Simulation summary

With DFT (r2SCAN), we obtain for karrooite (MgTi2O5) (Cmcm) a density of 3.659 g/cm³, a mean distance to the nearest neighbour of 1.886 Å, a lattice constant a of 3.729 Å, a lattice constant b of 9.725 Å, a lattice constant c of 10.01 Å and a mean distance from the Ti site to its 6 nearest neighbours of 1.976 Å. Experimentally, it has a density of 3.58 g/cm³ and a = 3.745, b = 9.749, c = 9.991 Å (powder XRD, on the paper's own axes).
With DFT (PBEsol), we obtain for CsAcOSe (R3m) a formation energy of -2.1 eV per atom.
With mBEEF, we obtain for Ba4SbTe2Cl (I4/mmm) a hole mass (harmonic mean over directions) of 0.478 m_e.
With DFT (r2SCAN), we obtain for Ba2Nb2O7 (C2/m) (-1.5% uniaxial strain along [010]) (remark: without LO-TO splitting) a highest zone-center phonon frequency of 889 cm⁻¹.